Q: What does WC give for TiFeNiGa in F-43m (remark: not the ground state)?
A: The average volume per atom is 12.1 Å^3/atom.

Task: estimate the hybrid DFT (HSE06) result for ZrTa2Fe3 in P4/mmm, #123 (remark: doubtful).
Answer: average volume per atom 16.1 Å^3/atom

Q: What does DFT (LDA) give for YAuO2 in P63/mmc, #194?
A: The average volume per atom is 15.8 Å^3/atom.

Task: estimate the PET-OMAD-S (machine-learned potential) result for ordered HgS0.5Te0.5 in R3m, #160.
Answer: average volume per atom 29.9 Å^3/atom

Q: What does DFT-PBEsol give for VSi in P213?
A: The average volume per atom is 12.9 Å^3/atom.

Q: What does hybrid DFT (HSE06) give for Nb2Mo5W5 in P2/c?
A: The average volume per atom is 15.9 Å^3/atom.

Task: estimate the MACE-MPA-0 (machine-learned potential) result for LaTlS2 in R-3m.
Answer: average volume per atom 29.9 Å^3/atom

Q: What does PET-OMat-S (machine-learned potential) give for NiFe3O6 in Cmmm, #65 (-1.5% axial strain in the [001] direction)?
A: The average volume per atom is 10.7 Å^3/atom.

Measurements on CB4Cl6O (R3m) find a volume of 22.69 Å³/atom (292 K, diffraction).
Q: What does rVV10 give for CB4Cl6O in R3m, #160?
A: The average volume per atom is 20.8 Å^3/atom.

Task: estimate the DFT (LDA) result for Al6N2P3As in P3m1, #156 ((0001) plane strained biaxially by -1%).
Answer: average volume per atom 16.6 Å^3/atom

Q: What does hybrid DFT (HSE06) give for W2RuPt2Si4 in P3m1, #156?
A: The average volume per atom is 16.3 Å^3/atom.

In experiments on La2NiO4 (Cmce), the volume is 13.47 Å³/atom (diffraction).
Q: What does DFT (r2SCAN) give for La2NiO4 in Cmce, #64?
A: The average volume per atom is 13.6 Å^3/atom.